formula  symmetry  case  method  remark  result  experimental value
NiY2SiO6  R-3  -  r²SCAN  -  largest spin moment on one atom 1.678 μB  -
spinel Ni2GeO4  -  (001) biaxial strain, ε = +2%  HSE06  -  largest spin moment on one atom 1.742 μB; energy relative to the unstrained cell 7.617 meV/atom; mean in-plane stress, positive in tension 5.958 GPa  unstrained Ni2GeO4 (cubic, Fd-3m): ordered moment = 2.2 μB (for Ni, 4.2 K)
Fr2MnI2Cl4  I4/mmm  (001) biaxial strain, ε = -0.5%  TASK  -  largest spin moment on one atom 3.620 μB  -
VMnGa2  F-43m  on the lattice of VMnAl2  LDA  -  largest spin moment on one atom 0.000 μB  -
rhombohedral BiFeO3  R3c  (10-10) biaxial strain, ε = +1%  LDA  -  largest spin moment on one atom 3.846 μB  unstrained BiFeO3 (rhombohedrally distorted perovskite, R3c): ordered moment = 4.11 μB (single crystal, for Fe)
ilmenite-type MnNiO3  R-3  (0001) biaxial strain, ε = -3%  PBEsol  -  largest spin moment on one atom 2.173 μB; energy relative to the unstrained cell 20.27 meV/atom; mean in-plane stress, positive in tension -12.25 GPa  unstrained MnNiO3 (R-3): ordered moment = 2.2 μB (for Mn, neutron diffraction)
LiFeCl6  P-1  -  M08-SO  -  largest spin moment on one atom 3.667 μB  -
Ba2LaRuO6  P-1  (100) biaxial strain, ε = +0.5%  TASK  not the ground state  largest spin moment on one atom 2.176 μB  unstrained Ba2LaRuO6 (P-1): ordered moment = 1.96 μB (powder, for Ru, neutron diffraction)
CuSiO3  Pmma  (001) biaxial strain, ε = -0.5%  r2SCAN+D3(BJ)  not the ground state  largest spin moment on one atom 0.722 μB; energy relative to the unstrained cell 0.330 meV/atom; mean in-plane stress, positive in tension -0.945 GPa  -
RuAlCl6  R-3m  uniaxial strain ε = -2% along [0001]  LDA  not the ground state  largest spin moment on one atom 0.703 μB  -
chalcopyrite AgFeSe2  -  -  PBEsol+SOC  -  largest spin moment on one atom 3.124 μB; largest orbital moment on one atom, in size 0.082 μB  -
MnBeGeSiAs4  I-4  -  HSE06  -  largest spin moment on one atom 4.388 μB  -